Calculated properties

BBi₃N (P2, monoclinic), nonmagnetic calculation by r²SCAN -> mean atomic volume 26 Å³ per atom
TlAuI₄ (P2₁/c, monoclinic) by r2SCAN+rVV10 -> mean atomic volume 38 Å³ per atom
KB2H7 (Pnn2) by r²SCAN -> mean atomic volume 11 Å³ per atom
Ga₃Al₃O₆N₂ (R3̄m, rhombohedral) by r²SCAN -> mean atomic volume 10 Å³ per atom
FeTh4I4 (C2/m) by r2SCAN+rVV10 -> mean atomic volume 36 Å³ per atom
ScBeC₂ (Amm2, orthorhombic) by r²SCAN -> mean atomic volume 10 Å³ per atom
YbBeSn (P6₃mc, hexagonal) by r²SCAN -> mean atomic volume 21 Å³ per atom
Nd₂MgSiO₆ (Fm3̄m, cubic), nonmagnetic calculation by GGA-PBE -> mean atomic volume 11 Å³ per atom
Ga2CrMoO6 (R3) by r²SCAN -> mean atomic volume 10 Å³ per atom
NaBaAs (P63mc) by r2SCAN+rVV10 -> mean atomic volume 30 Å³ per atom
silver tellurate (Ag₂TeO₄) (Cmmm, orthorhombic) by r²SCAN -> mean atomic volume 16 Å³ per atom
HfRhBi (F-43m) by r²SCAN -> mean atomic volume 22 Å³ per atom
BaMg2Te3 (Cmcm) by r2SCAN+rVV10 -> mean atomic volume 32 Å³ per atom
silver chromium disulfide (AgCrS₂) (Fd3̄m, cubic) by r2SCAN+rVV10 -> mean atomic volume 17 Å³ per atom [measured: AgCrS2 (R3m): volume 17.93 Å³/atom (4 K, diffraction)]
LiCaOF (P4/nmm, tetragonal) by r²SCAN -> mean atomic volume 11 Å³ per atom
silver tantalate (AgTaO₃) (R3̄c, rhombohedral) by HSE -> mean atomic volume 12 Å³ per atom [measured: AgTaO3 (R3c): volume 12.10 Å³/atom (diffraction)]